Q: What does r²SCAN-L give for perovskite RbCaH3?
A: The mean atomic volume is 18.0 Å^3/atom.
When it is measured, the volume is 18.80 Å³/atom (diffraction).

Task: estimate the PET-OMat-S (machine-learned potential) result for Ni8SnAs2 (P-1).
Answer: mean atomic volume 12.5 Å^3/atom

Task: estimate the PBEsol result for Cs2GaH4Cl (P4/mmm).
Answer: mean atomic volume 25.7 Å^3/atom

Task: estimate the PET-OMat-S+D3(BJ) (machine-learned potential) result for As2SSe2 (C2/m).
Answer: mean atomic volume 21.8 Å^3/atom

Task: estimate the PET-OMAD-S (machine-learned potential) result for ordered Hf0.5Ti1.5Ga (Pmc2_1).
Answer: mean atomic volume 17.0 Å^3/atom

Task: estimate the r2SCAN result for InGaP2 (P4/mmm).
Answer: mean atomic volume 18.9 Å^3/atom

Task: estimate the r2SCAN result for CsTaP2O8 (C2/m).
Answer: mean atomic volume 16.9 Å^3/atom

Task: estimate the r²SCAN+D3(BJ) result for the niobium sulfide NbS2 (R-3m).
Answer: mean atomic volume 19.7 Å^3/atom